Calculated properties

Calculations on triclinic Ag6 Au2 Mn1 (#2) with GGA-PBEsol yield a mean atomic volume of 16.5 Å3/atom.

Calculations on rhombohedral C2 Ge5 Hf3 Si4 (#160) with DFT-LDA yield a mean atomic volume of 18.1 Å3/atom.

As measured, unstrained PbSnO3 (Fd-3m) has a volume of 15.39 Å³/atom (diffraction). With PET-MAD-S 1.6 (machine-learned potential), we obtain for PbSnO3 (I4/mcm) (-0.75% biaxial strain in the (001) plane) a mean atomic volume of 13.4 Å3/atom.

Experiment gives unstrained CH7N7O4 (Pc) a volume of 9.59 Å³/atom (293 K, diffraction). With r2SCAN+D3(BJ), we obtain for monoclinic CH7N7O4 (#7) (biaxial ε∥ = -3%, (001) plane) a mean atomic volume of 8.7 Å3/atom.

With r2SCAN+D3(BJ), we obtain for trigonal Hf3 S4 Te2 (#164) a mean atomic volume of 24.9 Å3/atom.

Calculations on triclinic C4H20B4Cl2N2O6 (#2) with PET-OMat-S+D3(BJ) (machine-learned potential) yield a mean atomic volume of 9.5 Å3/atom.

Experiment gives unstrained ZrRuSi (P-62m) a volume of 15.78 Å³/atom (diffraction). With r²SCAN, we obtain for ZrRuSi (Pnma) (+2.4% uniaxial strain along [001]) a mean atomic volume of 16.2 Å3/atom.

In experiments on unstrained K3 Ni1 O2 (P41212), the volume is 21.34 Å³/atom (diffraction). With GGA-PBEsol, we obtain for tetragonal K3 Ni1 O2 (#136) (biaxial ε∥ = -2%, (110) plane) a mean atomic volume of 20.2 Å3/atom.

When C10H10Cl2HgN6O2 (P-1) at ambient pressure is measured, the volume is 11.54 Å³/atom (298 K, diffraction). With HSE06+D3, we obtain for triclinic C10H10Cl2HgN6O2 (#2) (at 0.5 GPa) a mean atomic volume of 10.9 Å3/atom.

With GGA-PBEsol, we obtain for orthorhombic Ag3 Au1 Ti3 (#65) (biaxial ε∥ = -2.4%, (010) plane) a mean atomic volume of 16.1 Å3/atom.

With r2SCAN+SOC, we obtain for trigonal Ni3 Pb4 Pt2 (#156) (biaxial ε∥ = -1.5%, (0001) plane) a mean atomic volume of 18.5 Å3/atom.

With r²SCAN, we obtain for orthorhombic Hf2 In1 Ti2 (#47) (biaxial ε∥ = -2%, (001) plane) a mean atomic volume of 19.7 Å3/atom.

Calculations on monoclinic Cu1 In2 Na1 Se2 Te2 (#5) with DFT-LDA yield a mean atomic volume of 29.1 Å3/atom.

Calculations on tetragonal Ge1 Sn3 (#122) with r²SCAN yield a mean atomic volume of 25.4 Å3/atom.

With rVV10, we obtain for trigonal Nb2 Pt2 Se5 Te3 (#156) a mean atomic volume of 24.7 Å3/atom.

With BEEF-vdW, we obtain for FePd2Pt5 (I4/mmm) (at 1.5 GPa) a mean atomic volume of 15.4 Å3/atom.

With MACE-MPA-0 (machine-learned potential), we obtain for orthorhombic Bi1 Sb1 Sc2 Ti2 (#63) a mean atomic volume of 21.5 Å3/atom.

Calculations on CS2 (Pnma) with PET-MAD-S 1.6+D3(BJ) (machine-learned potential) yield a mean atomic volume of 25.4 Å3/atom.

With SevenNet-l3i5 (machine-learned potential), we obtain for orthorhombic In1 Ti7 (#65) (at 3 GPa) a mean atomic volume of 17.4 Å3/atom.

With GGA-PBEsol, we obtain for hexagonal Ni3 Pt1 Si2 (#187) (at 3 GPa) a mean atomic volume of 11.6 Å3/atom.

Experimentally, unstrained BaAl2O4 (P6322) has a volume of 14.88 Å³/atom (diffraction). Calculations on high-temperature hexagonal BaAl2O4 (biaxial ε∥ = -2.4%, (0001) plane) with HSE yield a mean atomic volume of 14.4 Å3/atom.

Calculations on hexagonal Mo1 Ni7 (#187) with EAM (force field) yield a mean atomic volume of 11.5 Å3/atom.

Experiment gives LaScO3 (Pnma) a volume of 13.31 Å³/atom (diffraction). Calculations on cubic perovskite LaScO3 (Pm-3m) with SevenNet-0 (machine-learned potential) yield a mean atomic volume of 13.6 Å3/atom.

Experiment gives CF4 (C2/c) at ambient pressure a volume of 13.28 Å³/atom (diffraction). Calculations on alpha-CF4 (at 1 GPa) with rev-vdW-DF2 yield a mean atomic volume of 11.5 Å3/atom.